Crystal, Space group, Case, Theory, Remark, Result, experiment
HfW4C5, P-6m2, -, MACE-MPA-0 (machine-learned potential), -, shear modulus (Hill average) 190.8 GPa; Young's modulus (Hill average) 494.8 GPa; elastic constant C11 699.2 GPa; elastic constant C12 251.4 GPa; elastic constant C13 248.4 GPa; elastic constant C33 757.9 GPa, -
ReIrCu2P6, R-3, at 4 GPa, revPBE, -, volume 16.0 Å³ per atom, -
tungsten(IV) oxide, Pa-3, -, DFT (r2SCAN), -, density of states within about 0.4 eV of the Fermi level 1.002 states/eV per atom, -
hafnium(IV) carbide, R3m, -, hybrid DFT (HSE06), -, calculated band gap 1.32 eV, -
In2GaSeS3, P3m1, at 3 GPa, PBE+D3(BJ), -, volume 23.0 Å³ per atom, -
SrPbZr2O6, Pmm2, -, DFT (LDA), -, shear modulus (Hill average) 63.31 GPa; Young's modulus (Hill average) 166.1 GPa; Poisson's ratio (Hill average) 0.312; longitudinal speed of sound in a polycrystal 5.834 km/s; transverse speed of sound in a polycrystal 3.050 km/s, -
ordered Mg0.5Zn0.5, P-6m2, +0.75% biaxial strain in the (0001) plane, DFT (LDA), without LO-TO splitting, highest zone-center phonon 267 cm⁻¹, -
B27-titanium monoboride, -, +6.75% shear strain between [001] and [010], DFT-PBEsol, -, density of states within about 0.2 eV of the Fermi level 0.522 states/eV per atom; energy relative to the unstrained cell 30.26 meV/atom; shear stress 13.72 GPa, -
LaY3Si6N8O6, Cm, -, DFT-PBEsol, -, calculated band gap 2.77 eV, -
BaB2S4, Cc, +2.4% biaxial strain in the (100) plane, DFT-PBEsol, -, calculated band gap 2.53 eV, -
CrTi2ZrN4, P2/m, -, DFT-PBEsol, -, magnetic moment 0.17 μB per atom, -
CuPt-ordered Ga0.5Al0.5As, -, -, GW (G0W0@PBE), -, calculated band gap 1.45 eV, -
SnSSe, P3m1, on the lattice of ZrSSe, DFT (LDA), -, calculated band gap 0.54 eV, "SnSSe (alloy, P-3m1): band gap = 1.59 eV (nanostructure, diffuse reflectance)"
cinnabar mercury(II) telluride, -, -, DFT-PBE, -, lattice constant c 10.41 Å; density 8.075 g/cm³; mean distance to the nearest neighbour 2.744 Å, HgTe (F-43m): density = 8.17 g/cm³
ordered Mg0.75Zn0.25Te, P-43m, -, DFT (LDA), -, formation energy -0.71 eV per atom, -
Ca2In2O5, Ima2, -, DFT-PBE, -, lattice constant a 15.23 Å; lattice constant b 5.932 Å; lattice constant c 5.824 Å; density 4.920 g/cm³; mean distance to the nearest neighbour 2.145 Å; shortest distance from In to its first shell of neighbours 2.053 Å, -